{"compound": "Ti4CuZn", "space_group": "P4/mmm, #123", "method": "vdW-DF3-opt2", "volume [Å^3/atom]": 15.4}
{"compound": "CdZnS2", "space_group": "P3m1", "system": "-1% biaxial strain in the (0001) plane", "method": "MACE-MPA-0 (machine-learned potential)", "volume [Å^3/atom]": 22.8}
{"compound": "Sc2InAlN4", "space_group": "R-3m, #166", "system": "(0001)-plane biaxial strain: +0.75%", "method": "PET-OMAD-S (machine-learned potential)", "volume [Å^3/atom]": 10.9}
{"compound": "SnPbGe2Si8", "space_group": "P1", "system": "+1.2% biaxial strain in the (010) plane", "method": "DFT (LDA)", "volume [Å^3/atom]": 22.4}
{"compound": "Sn2AsSe", "space_group": "R-3m", "method": "SCAN+rVV10", "volume [Å^3/atom]": 25.0}
{"compound": "Al2PAs", "space_group": "Pmc2_1, #26", "method": "GFN1-xTB (tight binding)", "volume [Å^3/atom]": 21.4}
{"compound": "Sc3GeSe2", "space_group": "Immm, #71", "system": "+3% [100] uniaxial strain", "method": "MACE-MPA-0 (machine-learned potential)", "volume [Å^3/atom]": 21.0}
{"compound": "ZrW3Ge2", "space_group": "I4mm, #107", "method": "DFT (r2SCAN)", "volume [Å^3/atom]": 17.3}
{"compound": "FrScTe2", "space_group": "P6_3/mmc, #194", "method": "PET-MAD-S 1.6 (machine-learned potential)", "volume [Å^3/atom]": 36.8}
{"compound": "BaCu2O2", "space_group": "I41/amd", "method": "r²SCAN+rVV10", "volume [Å^3/atom]": 16.2, "observed": "volume 16.48 Å³/atom (diffraction)"}
{"compound": "Mg3Hg2Te5", "space_group": "R3m", "method": "PET-MAD-S 1.6 (machine-learned potential)", "volume [Å^3/atom]": 34.5}
{"compound": "InSiS3", "space_group": "P-31m, #162", "method": "DFT (LDA)", "volume [Å^3/atom]": 20.8}